orthorhombic NaClO4 (Cmcm): theory against experiment

Formation energy: calculated: r²SCAN+rVV10 -0.712 eV/atom; r²SCAN0 -0.624 eV/atom; HSE06 -0.555 eV/atom; SCAN -0.709 eV/atom; PBE0 -0.557 eV/atom; r2SCAN -0.652 eV/atom; SevenNet-0 (machine-learned potential) -0.603 eV/atom; PBE -0.554 eV/atom; vdW-DF-cx -0.643 eV/atom; optB86b-vdW -0.659 eV/atom; the RPA on formation and cohesion (on r²SCAN's orbitals) -0.57 eV/atom; MACE-MPA-0 (machine-learned potential) -0.752 eV/atom; PBEsol -0.688 eV/atom | lab: -385 kJ/mol, or -0.665 eV/atom (formation enthalpy); -92.18 kcal/mol, or -0.6662 eV/atom (formation enthalpy, orthorhombic, 298 K); -382.8 kJ/mol, or -0.6612 eV/atom (formation enthalpy, powder, 298.15 K, solution calorimetry)
Cohesive energy: calculated: r²SCAN+rVV10 3.02 eV/atom; PBE 3.06 eV/atom; diffusion Monte Carlo on cohesion (with LDA's fixed nodes) 2.79 eV/atom; r2SCAN 2.94 eV/atom; the RPA on formation and cohesion (on r²SCAN's orbitals) 2.57 eV/atom | lab: 2.818 eV per atom